Simulation summary

Crystal, Symmetry, System, Theory, Remark, Result, experimental value
trigonal NbTi5C6, P-3m1, "+3% uniaxial strain along [0001], other dimensions held", r2SCAN, -, theoretical bandgap energy 0.0 eV, -
orthorhombic TiVSn2O8, Immm, -, PBE0, -, isotropic aggregate V_S 4.488 km s⁻¹; θ_D from elastic constants 670.4 K, -
orthorhombic sodium tetrathioarsenate, Pmn2_1, on the lattice of Ag3AsS4, r2SCAN, without LO-TO splitting, highest phonon wavenumber at q = 0 (without LO–TO splitting) 440 cm-1, -
rhombohedral Mg4RhPd2Au, R-3m, +1% uniaxial strain along [0001], r2SCAN, without LO-TO splitting, highest phonon wavenumber at q = 0 (without LO–TO splitting) 297 cm-1, -
orthorhombic AlBr2I, Cmcm, -, r2SCAN, -, formation enthalpy -1.0 eV atom⁻¹, -
tetragonal NbPtAl2, P4/mmm, -1.5% uniaxial strain along [001], PBEsol+DMFT, -, largest persistent d-electron local moment in the paramagnet 0.124 μ_B; largest equal-time local magnetic moment of any d shell 1.709 μ_B; mass enhancement factor 1.084, -
tetragonal TaRu2Si, P4/mmm, -, WC, doubtful: it includes the strain energy of another functional's geometry, formation enthalpy -0.5 eV atom⁻¹, -
orthorhombic HfSnO4, Cmmm, -, r2SCAN, -, maximum first-shell bond length around oxygen 2.081 Å, -
orthorhombic CaLa2PtAl3Ge2, Amm2, -, rev-vdW-DF2, -, formation enthalpy -0.8 eV atom⁻¹, -
rhombohedral NaPt2S3, R-3m, on the lattice of NaPt2Se3, PET-OMAD-S+D3(BJ) (machine-learned potential), doubtful: it relaxed to a cell whose proportions differ from the given one's by over 8%, lowest optical-branch frequency at the BZ center (negative for an imaginary mode) 74.15 cm-1, -
rock-salt silver monobromide, -, -, LDA, -, Hill shear modulus 12.50 GPa; polycrystalline Young's modulus (Hill) 35.20 GPa; elastic tensor component C11 97.62 GPa; elastic tensor component C12 46.77 GPa; elastic tensor component C44 7.44 GPa; Poisson's ratio from the Hill-averaged bulk and shear moduli 0.408, "shear modulus = 8.7 GPa (treated as isotropic solid), Young's modulus = 24.7 GPa, C11 = 56.3 GPa (bromyrite, single crystal, 299 K), C12 = 32.8 GPa (rock salt, single crystal), C44 = 7.28 GPa (rock salt, single crystal), Poisson's ratio = 0.397 (NaCl type, polycrystal, Voigt average from single-crystal elastic constants)"
tetragonal AgIn5Se8, P-42m, -, M05-2X, -, theoretical bandgap energy 3.6 eV, "band gap = 1.1 eV (polycrystal, UV-vis absorption edge)"
tetragonal silver indium disulfide, -, +4.5% shear strain between [100] and [001], PBEsol, -, strain energy 3.488 meV/atom; τ 1.047 GPa, -
rhombohedral caesium hexafluoroosmate(V), R-3m, -, HSE12s, -, theoretical bandgap energy 4.3 eV, -
tetragonal CaPt2GaSi, I4mm, -, AM05, -, theoretical bandgap energy 0.0 eV, -
rhombohedral InAl3As2Sb2, R3m, at 1.5 GPa, HSE06, without LO-TO splitting, highest phonon wavenumber at q = 0 (without LO–TO splitting) 378 cm-1, -
trigonal CdPbSeTe, P3m1, -, r2SCAN+D3(BJ), -, V/N 34 Å3/atom, -
hexagonal YNiAs, P6_3/mmc, -, LDA, without LO-TO splitting, highest phonon wavenumber at q = 0 (without LO–TO splitting) 296 cm-1, -
tetragonal CsRbBr2F2, I4mm, -, PBEsol, -, ⟨ε_∞⟩ 2.921; polarization-averaged long-wavelength refractive index 1.709; refractive index difference n_e − n_o 0.433, -
rhombohedral In2Ga3Sb5, R3m, -, OFR2, doubtful: it includes the strain energy of another functional's geometry, formation enthalpy -0.2 eV atom⁻¹, -
TiAu2, I4/mmm, -, PBEsol+DMFT, -, largest persistent d-electron local moment in the paramagnet 0.415 μ_B; largest equal-time local magnetic moment of any d shell 1.686 μ_B; mass enhancement factor 1.475, -
cubic gallium orthotantalate, F-43m, -, HSE06, -, theoretical bandgap energy 6.4 eV, "GaTaO4 (P2/c): band gap = 4.61 eV (powder, diffuse reflectance)"
monoclinic Cd7Se2Te5, C2/m, -, PBEsol, -, lowest optical-branch frequency at the BZ center (negative for an imaginary mode) 35.14 cm-1, -
monoclinic YAgSn2S4, P2/m, +1% uniaxial strain along [001], r2SCAN, doubtful, ⟨ε_∞⟩ 10.98; polarization-averaged long-wavelength refractive index 3.314, -